Simulation summary

1. carbon dioxide [Pbcn, orthorhombic]: PET-MAD-S 1.6+D3(BJ) (machine-learned potential) average volume per atom 14.5 Å³/atom; vs experiment: CO2 (Pa-3): volume = 14.82 Å³/atom (150 K, diffraction)
2. La2MnAlO6 [R-3, rhombohedral]: PBEsol average volume per atom 11.3 Å³/atom
3. H-type lanthanum pyrosilicate [P-1, triclinic], -0.8% uniaxial strain along [010]: PBEsol average volume per atom 12.9 Å³/atom; vs experiment: unstrained La2Si2O7 (P-1): volume = 13.17 Å³/atom (diffraction)
4. Ti3Ni4 [R-3, rhombohedral], at 12 GPa: r²SCAN average volume per atom 12.1 Å³/atom; vs experiment: Ti3Ni4 (R-3) at ambient pressure: volume = 13.23 Å³/atom (diffraction)